[DD-RSH-CAM with spin-orbit coupling] KSnBr3 [R-3]: calculated band-gap energy = 4.98 eV
[r²SCAN] tetrasodium orthosilicate (Na₄SiO₄) [I4₁/a]: volume = 16.6 Å³ per atom; vs experiment: Na4SiO4 (P-1): volume = 12.71 Å³/atom (diffraction)